Calculated properties

AgRbSiCl6 (P312, No. 149), at p = 2 GPa
functional: LDA
calculated minimum direct energy gap: 2.468 eV

ordered Ta1.5Nb0.5O5 (Cm, No. 8), at p = 8 GPa
functional: GW (G0W0@PBEsol)
remark: doubtful: the cell's symmetry or starting geometry may have kept it from a lower structure
calculated minimum direct energy gap: 4.073 eV

Sr2ScO3F (P4/nmm)
functional: LDA
calculated minimum direct energy gap: 3.683 eV

Al2InScO6 (P-3m1, No. 164)
functional: HSE06
calculated minimum direct energy gap: 4.801 eV

C2H6Cd (P21/c, No. 14), constrained to the C2H6Zn lattice
functional: HSE06+D3(BJ)
calculated minimum direct energy gap: 4.679 eV

Al4SiC4 (P63mc)
functional: r2SCAN
calculated minimum direct energy gap: 2.146 eV
experiment: smallest direct gap 3.2 eV (hexagonal wurtzite-type Al4SiC4, phase modulated spectroscopic ellipsometry)

C7Cl5N (Pc, No. 7)
functional: HSE06+D3
calculated minimum direct energy gap: 4.044 eV

Te2SbAsCl2 (Cm, No. 8)
functional: GLLB-SC
calculated minimum direct energy gap: 1.296 eV

Cd2PbSeTe2 (P3m1, No. 156), at p = 2 GPa
functional: LC-ωPBE
calculated minimum direct energy gap: 5.396 eV

SnMn2Se4 (I-42m, No. 121)
functional: DD-r2SCANH
calculated minimum direct energy gap: 1.779 eV
maximum site-projected spin moment: 4.296 μ_B

C2N2S2Se (Pnma, No. 62), +2.4% biaxial strain parallel to (001)
functional: HSE06+D3(BJ)
calculated minimum direct energy gap: 3.435 eV

MgK2Cl2I2 (I4/mmm, No. 139), at p = 0.5 GPa
functional: HSE06
calculated minimum direct energy gap: 4.774 eV
median optical transition energy: 9.279 eV

ordered Ga0.75Al0.25N (P3m1, No. 156), ε_[0001] = -0.8%, uniaxial
functional: HSE06@PBE
calculated minimum direct energy gap: 3.652 eV
experiment: Ga0.75Al0.25N (alloy, P63mc): band gap 3.95 eV (film, 106 nm, 300 K, spectroscopic ellipsometry)

In3AsS3 (Cm, No. 8), -1.5% biaxial strain parallel to (010)
functional: MGGAC
calculated minimum direct energy gap: 1.515 eV

C6H12N2PdS4 (P-1, No. 2), at p = 6 GPa
functional: HSE06+D3
calculated minimum direct energy gap: 3.400 eV

HfMg4SiO8 (P3m1, No. 156)
functional: HSE06
calculated minimum direct energy gap: 5.967 eV
median optical transition energy: 12.60 eV

MoZnBa2O6 (Fm-3m, No. 225)
functional: sX-LDA
calculated minimum direct energy gap: 3.535 eV
median optical transition energy: 8.440 eV

HfK2ClBr5 (I4mm, No. 107)
functional: HSE06
calculated minimum direct energy gap: 4.369 eV

ordered Mg0.5Zn0.5PbS2 (I-4, No. 82), at p = 4 GPa
functional: mBEEF
calculated minimum direct energy gap: 1.924 eV

ScBiO4 (Cmmm), +1% biaxial strain in the (010) plane, other dimensions held
functional: HSE06
calculated minimum direct energy gap: 1.674 eV
median optical transition energy: 8.329 eV
E_strained − E_unstrained: 3.524 meV/atom
avg. in-plane stress (+ = tension): 4.856 GPa

BeRbAs (P63/mmc, No. 194), constrained to the RbBeP lattice
functional: HSE06
calculated minimum direct energy gap: 1.339 eV
VRH shear modulus G: 36.06 GPa
VRH-averaged elastic modulus E: 89.55 GPa
elastic modulus C11: 148.0 GPa
elastic modulus C12: 46.93 GPa
elastic modulus C13: 14.19 GPa

CO2 (R-3c), at 0.5 GPa
functional: r2SCAN+rVV10
calculated minimum direct energy gap: 7.430 eV

ordered Ga0.4Al0.6N (I4/mmm, No. 139)
functional: LDA
calculated minimum direct energy gap: 2.769 eV
experiment: Ga0.4Al0.6N (alloy, P63mc): band gap 5.0 eV (film, 10 K, band-edge photoluminescence peak)

C10H14O4Pt (P-1), +1% biaxial strain in the (001) plane
functional: r2SCAN0
calculated minimum direct energy gap: 4.627 eV